Calculated properties

NiPtCu₈ in No. 83, +1.6% biaxial strain in the (001) plane / PET-MAD-S 1.6 (machine-learned potential) / cell volume per atom 11.9 Å^3/atom
Al4P2AsSb in R3m / PET-OMat-S (machine-learned potential) / cell volume per atom 23.6 Å^3/atom
Ba₂LaZrO₆ in No. 12 / DFT-PBEsol / cell volume per atom 16.4 Å^3/atom
Sr2Pd2Au2Si3Ge in C2 / GAM / cell volume per atom 19.8 Å^3/atom
ZnHfS₃ in No. 167 / MACE-MPA-0 (machine-learned potential) / cell volume per atom 21.1 Å^3/atom
alpha-tellurium dioxide in No. 92, -3% biaxial strain in the (110) plane / SevenNet-l3i5 (machine-learned potential) / cell volume per atom 14.8 Å^3/atom [expt.: unstrained TeO2 (P41212): volume 14.66 Å³/atom (diffraction)]
Cs2PtCl6 in Fm-3m / DFT-PBEsol / cell volume per atom 29.5 Å^3/atom [expt.: volume 29.41 Å³/atom (diffraction)]
BaCuInSi₂ in No. 119 / PET-OMat-S (machine-learned potential) / cell volume per atom 22.1 Å^3/atom